First-principles data

rutile TiO2 [P42/mnm] by HSE → calculated smallest valence-to-conduction band gap at the same k-point 3.406 eV [measured: smallest direct gap = 3.2 eV (rutile)]
orthorhombic intermetallic FeCoPdNi [#47] by PET-OMat-S (machine-learned potential) → GH 82.88 GPa, Young's modulus (Voigt–Reuss–Hill average) 215.5 GPa, polycrystalline Poisson's ratio ν (Hill average) 0.300, vL (polycrystal) 5.539 km/s, transverse elastic wave velocity in the polycrystal 2.962 km/s, Debye temperature (elastic) 426.7 K
MgSc [Pm-3m], on the lattice of MgAg by GGA-PBE → density of states within about 0.2 eV of the Fermi energy 1.144 states/eV per atom, ⟨vF⟩ 3.132 10⁵ m/s
monoclinic Ge2Bi2STe4 [#8] by MS2 (remark: doubtful: it includes the strain energy of another functional's geometry) → formation energy -0.06 eV/atom
tetragonal ZrSe2 (zirconium selenide) [#137] by GW (G0W0 from LDA) → calculated band gap 0.68 eV [measured: ZrSe2 (P-3m1): band gap = 1.18 eV]
cubic Sc4Co7Ge6 (scandium cobalt germanide) [#229], ε_[111] = +1.6%, uniaxial by DFT-LDA → atomic volume 13.3 Å³ per atom
rhombohedral Ru2CoPdSi8 (ruthenium cobalt palladium silicide) [#160] by MACE-MPA-0 (machine-learned potential) → GH 11.04 GPa, Young's modulus (Voigt–Reuss–Hill average) 32.35 GPa, elastic constant C11 171.0 GPa, elastic constant C12 135.0 GPa, elastic constant C13 155.2 GPa, elastic constant C33 193.2 GPa
rhombohedral intermetallic Fe2CoMn [#166] by LAK (remark: doubtful: it includes the strain energy of another functional's geometry) → formation energy 0.52 eV/atom
hexagonal ordered Si0.5Sn0.5 [#186] by GGA-PBEsol → GH 38.47 GPa, Young's modulus (Voigt–Reuss–Hill average) 95.72 GPa, elastic constant C11 119.7 GPa, elastic constant C12 38.61 GPa, elastic constant C13 26.75 GPa, elastic constant C33 137.2 GPa
CdZn5S6 [P3m1] by PET-OMAD-S (machine-learned potential) → atomic volume 20.1 Å³ per atom
Co5PdNi [Cm], +1% biaxial strain in the (001) plane by GGA-PBE → density of states within about 0.2 eV of the Fermi energy 1.147 states/eV per atom, spin polarisation near the Fermi level -73.74 %, maximum spin magnetic moment on a single atom 1.786 μB, E_strain 1.882 meV/atom, direction-averaged in-plane stress σip (positive for tension) 2.583 GPa
trigonal Sc2GaB3Sb6 [#156], constrained to the GaAl2B3Sb6 lattice by r²SCAN → nearest-neighbor distance averaged over all atoms 2.376 angstrom, average of the 4 shortest interatomic distances from the Sc site 2.707 angstrom
Sn2S2SeTe, sheet by HSE (remark: doubtful: the cells may differ in a second way, such as a distortion that only some of them made, so their differences needn't come from the stated change) → work function 5.25 eV
trigonal ordered W0.375Mo0.625N [#164], at 12 GPa by r²SCAN → density of states within about 0.4 eV of the Fermi energy 0.339 states/eV per atom
hexagonal intermetallic Ti2Ga [#194], ε_[11-20] = -1%, uniaxial by TPSS → density of states within about 0.2 eV of the Fermi energy 1.163 states/eV per atom
bcc Co by GGA-PBE (remark: doubtful: the cell is unstable against strain in DFT) → elastic constant C11 194.5 GPa, elastic constant C12 218.8 GPa, elastic constant C44 140.3 GPa